| Crystal | Symmetry | Theory | Remark | Atomic volume [A^3/atom] | experiment |
|---|---|---|---|---|---|
| rock-salt NiO | - | rigid-ion Morse (force field) | not the ground state | 9 | volume = 9.11 Å³/atom (diffraction) |
| MnNiO2 | P3m1 | PBE | - | 10 | - |